formula, symmetry, case, experiment, method, remark, result
HfGeSe4, No. 88, -1.2% axial strain in the [100] direction, -, SCAN+rVV10, -, density of states within about 0.4 eV of the Fermi energy 0.231 states/eV per atom
AuBiOTe, No. 67, 3 GPa, -, PET-MAD-S 1.6 (machine-learned potential), -, min. optical phonon freq. at Γ (imag. as negative) 23.97 cm⁻¹
TaHf2AlB8 (tantalum hafnium aluminum boride), No. 191, -, -, MS-PBEl, doubtful: it includes the strain energy of another functional's geometry, formation energy -0.65 eV/atom
GaB3P2Sb2, Cmm2, -, -, PBEsol, -, atomic volume 16.6 Å^3/atom
Zr-Ta-Rh compound ZrTa2Rh9, No. 164, -1% axial strain in the [11-20] direction, -, PET-OMat-S (machine-learned potential), -, atomic volume 14.9 Å^3/atom
GePb5C2, No. 160, -, -, PET-MAD-S 1.6 (machine-learned potential), -, single-crystal elastic constant C44 1.03 GPa; Poisson's ratio from the Hill-averaged bulk and shear moduli 0.419
W-Nb-Rh compound WNb2Rh3, No. 123, -, -, r2SCAN, -, formation energy -0.35 eV/atom
SrCo2As2 (strontium cobalt arsenide), No. 139, -, -, PBEsol+SOC, -, density of states within about 0.2 eV of the Fermi energy 0.646 states/eV per atom; largest single-site spin moment (m_max) 0.544 μ_B; maximum absolute site-resolved orbital moment m_orb 0.023 μ_B
Nb-Co-Ir compound Nb4CoIr3, No. 139, -, -, MACE-MPA-0 (machine-learned potential), -, K0 231 GPa
Pb2Si3Ge5, R3m, -, -, PET-OMat-S (machine-learned potential), without LO-TO splitting, highest optical phonon frequency at Γ 363 cm⁻¹
ZnIn3PTe3Se, No. 1, -, -, HSE06, -, highest phonon frequency at q = 0 for the cell used in the calculation 320.7 cm⁻¹; ΔH_mix relative to ZnIn3PTe4 (P1) and ZnIn3PSe4 (P1) 4.508 meV atom⁻¹
RbKS, P4/nmm, -, -, HSE06, -, formation energy -1.07 eV/atom
dicadmium stannate, No. 55, +2.25% axial strain in the [001] direction, -, PBEsol, without LO-TO splitting, highest optical phonon frequency at Γ 582 cm⁻¹
CsAuS2, P4/mbm, -, -, PET-MAD-S 1.6+D3(BJ) (machine-learned potential), -, formation energy -0.77 eV/atom
Y2IrNiB2N2, No. 115, -, -, vdW-DF-cx, -, density of states within about 0.2 eV of the Fermi energy 0.312 states/eV per atom
Sr5AsP7, No. 8, -, -, PBEsol, -, "hole effective mass (harmonic mean over directions) 0.593 m_0; Voigt–Reuss–Hill shear modulus 32.26 GPa; isotropic Young's modulus in the Voigt–Reuss–Hill (VRH) scheme 79.26 GPa; Poisson's ratio from the Hill-averaged bulk and shear moduli 0.228; speed of sound (longitudinal, polycrystalline) 4.992 km s⁻¹"
InGa4AsBi4, No. 160, cell parameters taken from InGa4AsSb4, -, PBEsol, -, density of states within about 0.2 eV of the Fermi energy 0.129 states/eV per atom
Tl2ZrBr5I, I4mm, -, -, r2SCAN, -, theoretical band gap 2.49 eV
HfTiTe4 (hafnium titanium telluride), No. 10, 6 GPa, -, r2SCAN+D3(BJ), -, largest Ti–ligand distance in the first coordination shell 2.749 Å; (V − V0)/V0 -12.65 %
Ga4AlN5 (gallium aluminum nitride), No. 82, -, "Al0.2Ga0.8N (alloy, wurtzite, P63mc): band gap 3.88 eV (film, 295 K, optical transmission)", M06-2X, -, theoretical lowest direct band-gap energy E_dir 6.954 eV
Cd2Hg3S5 (cadmium mercury sulfide), No. 160, -, -, r2SCAN, -, "min. optical phonon freq. at Γ (imag. as negative) 18.83 cm⁻¹; κl,avg (300 K) 1.191 W/m-K; lattice thermal conductivity κ⊥ (normal to c) at 300 K 1.384 W/m-K; mean phonon thermal conductivity κph at 300 K, excluding phonon-isotope scattering 1.201 W/m-K"
Ru2AlP (ruthenium aluminum phosphide), No. 123, -, -, SCAN, -, density of states within about 0.2 eV of the Fermi energy 0.161 states/eV per atom; mean Fermi speed 8.226 10⁵ m/s
SrHfF6, R-3m, -, -, r2SCAN+D3(BJ)-ATM, -, static dielectric constant κ 22.3
Mn-Zn-Ga-Pb compound Mn4Zn3GaPb4, No. 38, -, -, r2SCAN, not the ground state, theoretical band gap 0.00 eV
MgZn7O8 (magnesium zinc oxide), No. 156, (0001) in-plane biaxial strain of +3%, -, r2SCAN, -, total energy per atom referenced to zero strain 13.69 meV atom⁻¹; average in-plane stress (tensile positive) 5.968 GPa
La-Ce-Ir-Ga compound LaCeIr2Ga6, No. 38, (001) in-plane biaxial strain of +2%, -, PBEsol, -, atomic volume 19.3 Å^3/atom
LiO8 (lithium oxide), No. 8, sheared by +3% between the [010] and [100] axes, -, r2SCAN, -, min. optical phonon freq. at Γ (imag. as negative) 35.48 cm⁻¹
NiPtBr6 (nickel platinum bromide), No. 148, -, -, r2SCAN, not the ground state, effective mass of electrons 1.30 m_0
Ni4AlGe3 (nickel aluminum germanide), No. 229, -, -, r2SCAN+SOC, -, theoretical band gap 0.00 eV
Sc2Ag3, I4/mmm, at 10 GPa, -, mBEEF, -, density of states within about 0.2 eV of the Fermi energy 0.551 states/eV per atom
Hf2NSe, No. 194, -, -, BLYP, -, density of states within about 0.2 eV of the Fermi energy 0.431 states/eV per atom
SrZnSi (strontium zinc silicide), No. 109, -, -, PBEsol, -, atomic volume 22.9 Å^3/atom